Simulation summary

delta-niobium mononitride was studied in SCAN, where its N(E) within ~0.2 eV of EF equals 0.468 states/eV per atom.
monoclinic ordered SnS1.25Se0.75 (Pm) (Pm site ordering, fraction of unlike pairs = 46%) was studied in HSEsol, where its calculated direct band gap equals 1.542 eV. When SnS1.25Se0.75 (alloy, P-3m1) is measured, the optical gap is 1.71 eV (300 K, piezoreflectance).
Within AM05, CuPt-ordered Ga2PAs (R3m) is found to have a softest optical mode frequency at q = 0 (negative if unstable) of 71.40 cm⁻¹.
Within MACE-MPA-0+D3(BJ) (machine-learned potential), orthorhombic ScTaO4 (scandium tantalate) (Cmc2_1) (+1.2% strain applied along the [100] axis) is found to have an average volume per atom of 13 Å³ per atom.
Within MACE-MPA-0 (machine-learned potential), cubic Sc3LaN (Pm-3m) is found to have a softest optical mode frequency at q = 0 (negative if unstable) of -167.1 cm⁻¹.
trigonal Ag5InAsO6 (P312) (biaxially strained by +0.5% in the (0001) plane) was studied in DFT (PBEsol), where its N(E) within ~0.4 eV of EF equals 0.136 states/eV per atom, its strain energy per atom equals 0.391 meV per atom and its average of the two in-plane principal stresses (tension taken as positive) equals 1.114 GPa.
rhombohedral ordered LiTa0.5Nb0.5O3 (R3) (biaxially strained by +1.6% in the (0001) plane, cell otherwise fixed) was studied in DFT-LDA, where its harmonic mean of the directional hole effective masses equals 2.333 mₑ, its strain energy per atom equals 4.043 meV per atom and its average of the two in-plane principal stresses (tension taken as positive) equals 4.368 GPa.
wurtzite indium(III) nitride (P6_3mc) was studied in TPSS, where its average volume per atom equals 16 Å³ per atom. Experimentally, it has a volume of 15.39 Å³/atom (diffraction).
tetragonal Sr2RuSnO6 (P4/mmm) was studied in DFT (PBEsol) (remark: doubtful), where its largest local spin magnetic moment μ_spin equals 0.406 Bohr magnetons.
Within DFT (PBEsol), a sheet of InGaTe2 is found to have a mean 2D Young's modulus of 49.82 N/m.
Within PBE+U, monoclinic Sr2IrMnO6 (P2_1/c) is found to have an average volume per atom of 13 Å³ per atom.
Within WC, CsCl-type iron monoaluminide is found to have an average volume per atom of 12 Å³ per atom. Experimentally, it has a volume of 12.32 Å³/atom (diffraction).